First-principles data

| Formula | Space group | Case | Theory | Remark | Result | experiment |
|---|---|---|---|---|---|---|
| tetragonal CoFeTa10 | No. 139 | - | SevenNet-0 (machine-learned potential) | without LO-TO splitting | highest Γ-point phonon frequency 155 cm⁻¹ | - |
| trigonal HgS2Sn | No. 164 | - | GGA-PBEsol | - | elastic tensor component C44 5.46 GPa; VRH Poisson's ratio 0.256 | - |
| trigonal Pt5SSe8Te | No. 156 | +2% (0001) biaxial strain | r2SCAN+D3(BJ) | - | average volume per atom 20.9 Å³/atom | - |
| orthorhombic Br3CF | No. 62 | 3 GPa | rVV10 | - | direction-averaged hole mass m_h (harmonic mean) 2.141 mₑ | - |
| rhombohedral F12MnSnTl4 | No. 166 | +1% (0001) biaxial strain | r²SCAN | - | electron effective mass m* 4.70 mₑ | - |
| NaLuTe2 | R-3m | - | HSE | - | average volume per atom 30.8 Å³/atom | - |
| La2Au2Cu | C2/m | - | TASK | - | D(E) averaged from about 0.2 eV below to about 0.2 eV above E_F 0.679 states/eV per atom | - |
| hexagonal Hf2Se | No. 194 | - | r²SCAN | - | elastic tensor component C33 272.5 GPa; elastic tensor component C44 97.83 GPa; VRH Poisson's ratio 0.251; longitudinal sound speed in the polycrystalline material 4.394 km/s; transverse sound velocity v_t of the polycrystalline aggregate 2.534 km/s; Debye temperature Θ_D from the average sound velocity 304.2 K | - |
| hexagonal Co2Sn3Zr3 | No. 189 | - | PET-OMat-S (machine-learned potential) | - | E_form -0.44 eV/atom | - |
| trigonal CoIr2PdSi2 | No. 156 | -1% (0001) biaxial strain | SOGGA | - | theoretical energy band gap 0.00 eV | - |
| monoclinic AlF6In2 | No. 12 | - | mBEEF | doubtful: it includes the strain energy of another functional's geometry | E_form -2.89 eV/atom | - |
| monoclinic HgMg2SSe3Zn | No. 8 | 3 GPa | GGA-PBEsol | - | average volume per atom 23.7 Å³/atom | - |
| ZrV2Se4 | Cm | - | MACE-MPA-0 (machine-learned potential) | without LO-TO splitting | highest Γ-point phonon frequency 238 cm⁻¹ | - |
| Fe5Co6Ga | Cmmm | - | WC | - | net magnetic moment μ 1.91 μB per atom | - |
| trigonal C4MoNbSi2 | No. 156 | P3m1 site ordering, fraction of unlike pairs = 40% | r2SCAN+rVV10 | - | theoretical energy band gap 0.00 eV | - |
| V7Ru | I4/mmm | -1.5% uniaxial strain along [001] | r²SCAN | - | D(E) averaged from about 0.2 eV below to about 0.2 eV above E_F 1.058 states/eV per atom; strain energy 2.104 meV per atom; uniaxial stress (+ tensile, − compressive) -3.448 GPa | - |
| eta-AuSn4 | No. 68 | +5.4% [001]/[100] shear strain | r²SCAN | - | mean nearest-neighbor separation 2.879 Å; shortest Sn–neighbor distance in the first coordination shell 2.856 Å; maximum first-shell bond length around tin 3.114 Å | - |
| orthorhombic CO2 | No. 62 | - | DD-PBE0+SOC | - | theoretical minimum direct band gap 11.96 eV | - |
| A15 IrMo3 | - | - | M06-SX | - | theoretical energy band gap 0.00 eV | band gap 0 eV (a metal, no gap) |
| rhombohedral C6Ge3Sn | No. 160 | - | LDA | - | D(E) averaged from about 0.2 eV below to about 0.2 eV above E_F 0.162 states/eV per atom | - |
| ScHfRuIn | P4mm | - | GGA-PBEsol | - | lowest optical phonon frequency at Γ (imaginary shown as negative) 101.0 cm⁻¹ | - |
| NiCo6Al | P4/mmm | - | r²SCAN | - | theoretical energy band gap 0.00 eV | - |
| CaAuSb | P63mc | +2.4% biaxial strain in the (10-10) plane | rVV10 | - | D(E) averaged from about 0.2 eV below to about 0.2 eV above E_F 0.090 states/eV per atom | - |
| cubic NiTa | No. 221 | at the lattice parameters of TaCu | HISS | - | theoretical energy band gap 0.00 eV | - |
| Cd5HgO6 | C2/m | - | optB88-vdW | - | D(E) averaged from about 0.4 eV below to about 0.4 eV above E_F 0.299 states/eV per atom | - |
| Sn4S2OSe3Te2 | Pm | +0.8% biaxial strain in the (001) plane | LDA | - | theoretical energy band gap 0.00 eV | - |
| hexagonal B2Co3Zr | No. 191 | - | OFR2 | - | average volume per atom 10.1 Å³/atom | volume 10.39 Å³/atom (diffraction) |
| rhombohedral Se8Zr5 | No. 166 | - | MACE-MPA-0 (machine-learned potential) | - | average volume per atom 24.1 Å³/atom | - |
| monoclinic Cu3GeP6Si2 | No. 5 | - | SevenNet-l3i5 (machine-learned potential) | - | E_form -0.14 eV/atom | - |
| monoclinic Rb2SbScTe4 | No. 10 | - | GGA-PBEsol | - | G_Hill 17.63 GPa; VRH Young's modulus 44.37 GPa; VRH Poisson's ratio 0.258; longitudinal sound speed in the polycrystalline material 3.268 km/s; transverse sound velocity v_t of the polycrystalline aggregate 1.865 km/s | - |
| monoclinic CH5NSe2 | No. 7 | 4 GPa | r²SCAN | - | theoretical energy band gap 0.89 eV | - |
| cubic O4PbSr3 | No. 221 | - | HSE | - | theoretical energy band gap 2.17 eV | - |